crystal; symmetry; system; method; remark; result; experiment
Pd8Au3; -; (100) film, about 8 Å thick ({510} on the underlying cubic axes), with Pt for the outermost Pd; GGA-PBEsol; -; N(E) within ~0.2 eV of E_F 1.552 states/eV per atom; -
CoPdNi2; P-6m2; (11-20) surface, 7.7 Å film; HSE; doubtful: the run may have ended in a false, metastable or unconverged electronic or spin state; net spin moment 1.05 μB per atom; -
Ag3Cl5; C2/m; -; GGA-PBEsol; -; volume 23.5 Å³/atom; -
Ag₄Au; I4/mmm; (110) slab, 6.1 Å film; DFT-LDA; -; WF 4.66 eV; -
AgAlSe2; P3m1; (11-20) surface, 5.6 Å film; HSEsol; -; calculated minimum vertical band gap 2.471 eV; bulk AgAlSe2 (I-42d): band gap 2.5 eV
Ta₂Zr₃C₅; -; (100) slab, about 14 Å thick ({211} on the underlying cubic axes); HSE; -; WF 4.63 eV; -
Mg₂SiO₄ (dimagnesium silicate); P-3m1; Ni_Mg center (site 2 of 2), 1 in 12; TM; -; "calculated largest spacing between adjacent energy levels near the Fermi level 2.612 eV; calculated energy separation between the highest filled and lowest empty states 2.612 eV"; undoped Mg2SiO4 (forsterite, Pnma): band gap 8.8 eV (298 K, approximate value)
Zn₃YP₃; P6₃/mmc; -; HSE; doubtful: the cells may differ in a second way, such as a distortion that only some of them made, so their differences needn't come from the stated change; calculated largest spacing between adjacent energy levels near the Fermi level 0.828 eV; -
MoWGeSi₃; P4/mmm; -; r²SCAN; -; "lattice constant a 3.235 Å; lattice constant c 15.82 Å"; -
Zr₄S₇Se; Cm; nanosheet, 3 layers; rVV10; -; IP 6.41 eV; -
HfRh4Zn2Si; P4/mmm; Ga substituting for Si, 1 in 4; OFR2; -; N(E) within ~0.4 eV of E_F 0.241 states/eV per atom; -
K₂N₂F; C2/m; (010) slab, 5.7 Å film; HSE; -; WF 1.26 eV; -
GaCoFeHf; F-43m; Zn_Ga center, 1 in 8; r²SCAN; -; N(E) within ~0.4 eV of E_F 0.537 states/eV per atom; -
TiScSi; P4/nmm; (001) slab, 7.2 Å film; PBEsol+DMFT; -; "largest screened d-shell local moment in the paramagnetic phase 0.324 μ_B; maximum equal-time d-shell moment 1.657 μ_B; quasiparticle mass enhancement 1.297"; -
Ni₁₂NbTa₃; Immm; -; r²SCAN; -; "ρ_calc 11.55 g/cm³; ⟨d_NN⟩ 2.544 Å; lattice constant a 5.094 Å; lattice parameter b 7.428 Å; lattice constant c 10.18 Å; average distance from Ta to its 12 nearest neighbors 2.573 Å"; -
ZnAg₄La; F-43m; Sr_La center, 1 in 4; r²SCAN; doubtful: it includes the strain energy of another functional's geometry; substitution energy E_sub 0.36 eV; -
AlCl₃ (aluminum trichloride); R-3; nanosheet, 2 layers; optB88-vdW; -; IP 8.21 eV; -
CoAuS₂; P6₃/mmc; Pb_Co center, 1 in 8; GGA-PBEsol; -; substitution energy E_sub 2.90 eV; -
RhIrGe₄; I4₁/amd; (110) slab, 6.2 Å film; r²SCAN; -; "⟨d_NN⟩ 2.501 Å; vertical distance between the film's topmost and bottommost nuclei 4.200 Å; minimum nearest-neighbour distance 2.463 Å"; -
Zr₂Si (dizirconium silicide); I4/mcm; Sn_Si center, 1 in 8; MACE-MPA-0 (machine-learned potential); -; substitution energy E_sub 1.37 eV; -
Zn₂TlCsSb₂; P-3m1; -; HSE; -; "calculated largest spacing between adjacent energy levels near the Fermi level 0.825 eV; calculated energy separation between the highest filled and lowest empty states 0.825 eV"; -
Ti₄HfN₅; I4/mmm; (110) slab, 6.4 Å film; r²SCAN; -; N(E) within ~0.2 eV of E_F 0.398 states/eV per atom; -
SnHf₃N₂; P6₃/mmc; -; r²SCAN+SOC; -; N(E) within ~0.4 eV of E_F 0.269 states/eV per atom; -
IrB₃; P-6m2; (11-20) slab, 4.4 Å film; SG4; -; surface energy 2.47 J m-2; -
AlB2-type MnB2; -; substitutional Y on the Mn site, substituted fraction x = 1/8; r²SCAN; -; "N(E) within ~0.4 eV of E_F 0.229 states/eV per atom; near-E_F spin polarization -0.09 %; total magnetic moment per cell 2.379 μ_B; largest single-site spin moment (m_max) 3.452 μ_B"; -
Au₁₂Ge; Im-3; -; HSE; -; calculated band-gap energy 0.00 eV; -
Hf2Zr3Rh3; Immm; -; GGA-PBEsol; -; lowest ω_opt(Γ) (< 0 if imaginary) 70.80 1/cm; -
Cu₂Ni₃Co; P4mm; (110) slab, 7.0 Å film; r²SCAN+rVV10; -; net spin moment 0.68 μB per atom; -
cubic perovskite strontium ferrate(IV); Pm-3m; Hf_Sr center, 1 in 7; r²SCAN; doubtful: the result may have an error that comes from the set-up or the analysis; mean dopant–neighbour distance over the 12 closest atoms 2.527 Å; -
AlGaTeS; P3m1; Bi_Te center, 1 in 9; r²SCAN+D3(BJ); -; substitution energy E_sub 1.60 eV; -
Mg₂CaS₃; Immm; (010) slab, 13.5 Å film; HISS; -; IP 6.16 eV; -
AuCu; R-3m; (10-10) surface, 12.2 Å film; r²SCAN; -; surface energy 1.17 J m-2; -